Computed values

At the vdW-DF-cx level, monoclinic FeNb2S6 (Cm) shows a volume of 17.8 Å³/atom. At the PBEsol level, CaLa2As2 (P4/mbm) shows a volume of 26.7 Å³/atom. At the r²SCAN level, trigonal Nb4W3Mo2 (P-3m1) shows a volume of 16.7 Å³/atom. At the LDA level, tetragonal Y5Cd (P4/mmm) shows a volume of 27.7 Å³/atom. According to PBEsol, La2AgSi2 (C2/m) has a volume of 23.4 Å³/atom. At the LDA level, cubic Mo4Cr3WMn4Al4 (P-43m) shows a volume of 12.7 Å³/atom. Experiment gives Fe3Ge (P63/mmc) a volume of 12.21 Å³/atom (diffraction). At the PBEsol level, D03 Fe3Ge shows a volume of 11.2 Å³/atom. At the SevenNet-l3i5 (machine-learned potential) level, orthorhombic YSc2InN4 (Imma) shows a volume of 12.8 Å³/atom. According to PBEsol, orthorhombic W2B3 (Imm2) has a volume of 9.6 Å³/atom. According to HSE06, monoclinic Ga2Se3S2 (Cm) has a volume of 24.7 Å³/atom. At the rev-vdW-DF2 level, monoclinic HfZrS2Te2 (P2/m) shows a volume of 26.3 Å³/atom. At the PET-MAD-S 1.6 (machine-learned potential) level, monoclinic InAl5Sb2As4 (Pm) shows a volume of 25.9 Å³/atom. At the MACE-MPA-0 (machine-learned potential) level, rhombohedral Nb2Mo3 (R-3m) shows a volume of 16.6 Å³/atom. At the PBEsol level, monoclinic Ca2Ti3O8 (C2/m) shows a volume of 12.1 Å³/atom. At the PET-OMAD-S (machine-learned potential) level, AgZnGaS3 (P1) shows a volume of 20.4 Å³/atom. As measured, RbScS2 (R-3m) has a volume of 23.98 Å³/atom (293 K, diffraction). At the PBEsol level, rhombohedral RbScS2 (R-3m) shows a volume of 23.5 Å³/atom. At the r²SCAN level, monoclinic Mg2HfO4 (C2/m) shows a volume of 12.6 Å³/atom. According to PET-OMat-S (machine-learned potential), monoclinic TaTi3P4 (C2) has a volume of 15.6 Å³/atom. According to r²SCAN, ZrTa5Nb4 (P4/mmm) has a volume of 18.6 Å³/atom. Experiment gives Nb5Te4 (I4/m) a volume of 21.63 Å³/atom (diffraction). According to r²SCAN, tetragonal Nb5Te4 (I4/m) has a volume of 22.2 Å³/atom. According to PBEsol, monoclinic Ag2CuIn4 (C2/m) has a volume of 20.6 Å³/atom. When Po (R-3m) is measured, the volume is 36.61 Å³/atom (diffraction). According to PET-MAD-S 1.6 (machine-learned potential), rhombohedral Po has a volume of 36.8 Å³/atom. According to HSE06, orthorhombic Sn2GeSiO8 (Imm2) has a volume of 10.3 Å³/atom. According to r²SCAN, hexagonal La2Ni2GeSi (P-6m2) has a volume of 20.9 Å³/atom. At the MACE-MPA-0 (machine-learned potential) level, tetragonal Ta2TiO6 (P42/mnm) shows a volume of 11.6 Å³/atom. According to vdW-DF3-opt2, rhombohedral Sb2S2Te (R3m) has a volume of 26.6 Å³/atom. At the PBEsol level, YNi4Ga2Al (R-3m) shows a volume of 14.0 Å³/atom. At the r²SCAN+D3(BJ)+SOC level, Pt2S3Se (Cm) shows a volume of 19.3 Å³/atom. According to PET-OMAD-S (machine-learned potential), orthorhombic ordered Hf0.5Ti0.5S (Imm2) has a volume of 15.6 Å³/atom. At the N12 level, CaZnP (C2/m) shows a volume of 20.1 Å³/atom. According to r²SCAN+D3(BJ), tetragonal Ti3Nb2 (I4/mmm) has a volume of 17.0 Å³/atom. At the PBEsol level, Sc2NiPtPd2ZnCd (I212121) shows a volume of 15.5 Å³/atom.